DFT results

wurtzite CdSe [P63mc], +2.4% biaxial strain in the (0001) plane, other dimensions held by HSE06 → theoretical lowest direct bandgap 1.044 eV; vs measured: unstrained CdSe (hexagonal, P63mc): band gap 1.7 eV
Mo2S3Se, nanosheet, +1% biaxial strain in its plane by HSE06 → theoretical lowest direct bandgap 2.026 eV
Sb2SSeI2 [P21/m], -2.4% uniaxial strain along [001] by r2SCAN → theoretical lowest direct bandgap 1.593 eV
As2Se3, nanosheet, +2.4% uniaxial strain in its plane, at right angles to a shortest lattice vector by PBEsol → theoretical lowest direct bandgap 0.843 eV
BaCaZr2O6 [Amm2] by HSE06 → theoretical lowest direct bandgap 5.361 eV
Ga2PAs [Pmn21] by HSE06@PBE → theoretical lowest direct bandgap 1.985 eV; vs measured: GaP0.5As0.5 (alloy, F-43m): smallest direct gap 2.04 eV (polycrystal, 1e+17 carriers per cm³, 300 K, electroreflectance)
PbHfO3 [R3m] by HSE06@PBE → theoretical lowest direct bandgap 4.101 eV; vs measured: PbHfO3 (perovskite, Pbam): band gap 3.4 eV (optical measurement)
half-Heusler ScPtSb by r2SCAN → theoretical lowest direct bandgap 1.111 eV
SnSi6C7 [I-4m2], -2% biaxial strain in the (001) plane by GFN1-xTB (tight binding) → theoretical lowest direct bandgap 2.075 eV
LaYO3 [P-3m1], +0.8% biaxial strain in the (0001) plane by LDA → theoretical lowest direct bandgap 3.765 eV
KSrCl3 [P4/mbm] by HSE06@PBE → theoretical lowest direct bandgap 6.000 eV
YCl3 [R-3], at 1 GPa by LDA → theoretical lowest direct bandgap 4.497 eV
LaLuGeI2, nanosheet, +1.2% biaxial strain in its plane by PBEsol → theoretical lowest direct bandgap 0.526 eV
YAl3O6 [R3], +0.8% uniaxial strain along [0001] by HSE06@PBE → theoretical lowest direct bandgap 6.987 eV
WMoS4, nanosheet, -0.75% uniaxial strain in its plane, at right angles to a shortest lattice vector by PBE → theoretical lowest direct bandgap 1.728 eV
K2HfF6 [C2/c], +2% biaxial strain in the (001) plane by PBEsol → theoretical lowest direct bandgap 6.896 eV
KLaSn2O6 [P4/mmm] by PBEsol → theoretical lowest direct bandgap 2.012 eV
Pb2Sn2S2TeSe [Pmm2], +3% biaxial strain in the (001) plane by LDA (remark: doubtful: the gap is so narrow that the bands may be crossed or inverted) → theoretical lowest direct bandgap 0.025 eV
wurtzite AlP [P63mc], +1% uniaxial strain along [11-20] by PBEsol → theoretical lowest direct bandgap 2.231 eV; vs measured: unstrained AlP (F-43m): smallest direct gap 3.62 eV
Mg6GeZnSe8 [C2/m] by HSE06@PBE → theoretical lowest direct bandgap 2.135 eV
Zn5S4Se [I-4m2], +2.4% biaxial strain in the (001) plane, other dimensions held by r2SCAN → theoretical lowest direct bandgap 2.260 eV
Hf2IrAgSn2 [R3m], +1.6% uniaxial strain along [1-100] by HSE06@PBE → theoretical lowest direct bandgap 1.675 eV
Sb4Se3Te3 [Pm], -3% uniaxial strain along [100], other dimensions held by LDA (remark: doubtful: the gap is so narrow that the bands may be crossed or inverted) → theoretical lowest direct bandgap 0.391 eV
MgCdZn8O10 [P3m1] by PBE0@PBE → theoretical lowest direct bandgap 2.494 eV